DFT results

LDA+SOC predicts that lanthanum oxide bromide [P4/nmm] (at 1 GPa) (remark: without LO-TO splitting) has a highest phonon wavenumber at q = 0 (without LO–TO splitting) of 454 cm⁻¹. HSE06 predicts that Sc3MgO [Pm-3m] (remark: without LO-TO splitting) has a highest phonon wavenumber at q = 0 (without LO–TO splitting) of 408 cm⁻¹. PBEsol gives Au2ZnSiS4 [Pmn21] (remark: without LO-TO splitting) a highest phonon wavenumber at q = 0 (without LO–TO splitting) of 513 cm⁻¹. PET-MAD-S 1.6 (machine-learned potential) predicts that wurtzite indium(III) arsenide (remark: without LO-TO splitting) has a highest phonon wavenumber at q = 0 (without LO–TO splitting) of 209 cm⁻¹. As measured, InAs (P63mc) has a highest zone-centre phonon of 217.2 cm⁻¹ (nanostructure, 78 K, Raman scattering). HSE06 predicts that Ga2MoWO8F2 [P-4m2] (+1.6% uniaxial strain along [100], other dimensions held) (remark: without LO-TO splitting) has a highest phonon wavenumber at q = 0 (without LO–TO splitting) of 1037 cm⁻¹. PET-MAD-S 1.6 (machine-learned potential) predicts that Cu2HgGeTe2SSe [Cm] (remark: without LO-TO splitting) has a highest phonon wavenumber at q = 0 (without LO–TO splitting) of 301 cm⁻¹. optB88-vdW predicts that ScGa2AlN4 [P-4m2] (remark: without LO-TO splitting) has a highest phonon wavenumber at q = 0 (without LO–TO splitting) of 737 cm⁻¹. LDA gives Pb3S2Se [P-3m1] (remark: without LO-TO splitting) a highest phonon wavenumber at q = 0 (without LO–TO splitting) of 233 cm⁻¹. r2SCAN gives Cs3RbLi2P2 [Pm] (+1.5% uniaxial strain along [100]) (remark: without LO-TO splitting) a highest phonon wavenumber at q = 0 (without LO–TO splitting) of 505 cm⁻¹. HSE06 predicts that cubic BaOsO3 (at 4 GPa) (remark: without LO-TO splitting) has a highest phonon wavenumber at q = 0 (without LO–TO splitting) of 613 cm⁻¹. LDA predicts that ZrIn3 [I4/mmm] (+1.2% biaxial strain in the (001) plane) (remark: without LO-TO splitting) has a highest phonon wavenumber at q = 0 (without LO–TO splitting) of 180 cm⁻¹. PBEsol gives tetragonal potassium niobium oxide (remark: without LO-TO splitting) a highest phonon wavenumber at q = 0 (without LO–TO splitting) of 586 cm⁻¹. Measurements on KNbO3 (orthorhombic perovskite, Amm2) find a highest zone-centre phonon of 602 cm⁻¹ (ceramic, 300 K, Raman scattering).